DFT results

| Compound | Space group | System | Method | Remark | Result | lab value |
|---|---|---|---|---|---|---|
| TiIrCoAl | F-43m | at 12 GPa | DFT-PBEsol | doubtful: the average over energy may be far from the value at the Fermi level itself, and can even change the other way | density of states within about 0.2 eV of the Fermi level 0.414 states/eV per atom; spin polarisation near the Fermi level 56.47 % | - |
| tetragonal ordered Zn0.25Cd0.25Hg0.5S | I-4, tetragonal | - | Stillinger-Weber (force field) | - | shear modulus (Hill average) 26.42 GPa; Young's modulus (Hill average) 69.94 GPa; highest zone-centre vibration of the computed cell 416.8 cm⁻¹; energy of mixing from CdHgS2 and ZnHgS2 in the I-42d structure 4.771 meV/atom; Poisson's ratio (Hill average) 0.324; longitudinal speed of sound in a polycrystal 4.040 km/s | - |
| BaMgSi | Pnma | - | DFT-PBEsol | - | volume 26.6 Å³/atom | BaMgSi (P4/nmm): volume 27.88 Å³/atom (diffraction) |
| orthorhombic NiSiZn | Pmmm, orthorhombic | - | DFT-PBEsol | - | lowest optical phonon at the zone centre (negative if imaginary) 81.85 cm⁻¹ | - |
| tetragonal ordered LaOCl0.5Br0.5 | P4mm, tetragonal | - | MACE-MPA-0 (machine-learned potential) | - | volume 20.7 Å³/atom | - |
| tetragonal HfP2ScTi2 | I4mm, tetragonal | - | PBEsol+DMFT | - | largest lasting moment of a d shell in the paramagnet 0.207 μB; largest instantaneous moment of a d shell 1.644 μB; mass enhancement of the quasiparticles 1.167 | - |
| rhombohedral Ga3Sr | R-3m, rhombohedral | - | DFT-r2SCAN | - | resistivity from phonons at 300 K (in the basal plane) 28.90 μΩ cm; resistivity from phonons at 300 K (along c) 41.01 μΩ cm; electron-phonon coupling constant λ 0.672; electrons' mean free path at 300 K 6.228 nm | - |
| rhombohedral PdSr2Zn | R3m, rhombohedral | - | DFT (LDA) | - | density of states within about 0.2 eV of the Fermi level 0.609 states/eV per atom; mean Fermi velocity 4.694 10⁵ m/s | - |
| tetragonal HfIr2Y | P4/mmm, tetragonal | - | r2SCAN+SOC | - | volume 18.7 Å³/atom | - |
| orthorhombic Al5Ir | Pmmm, orthorhombic | +2.4% equibiaxial strain in (010) | DFT-HSE06 | without LO-TO splitting | highest zone-center phonon 397 cm-1 | - |
| TaIrSi | F-43m | - | B3PW91 | - | calculated smallest direct gap 2.709 eV | - |
| cubic BaBiLuO6Sr | F-43m, cubic | - | OFR2 | doubtful: the cell and its end members may not have kept one structure | energy of mixing from Ba2LuBiO6 and Sr2LuBiO6 in the Fm-3m structure 1.967 meV/atom | - |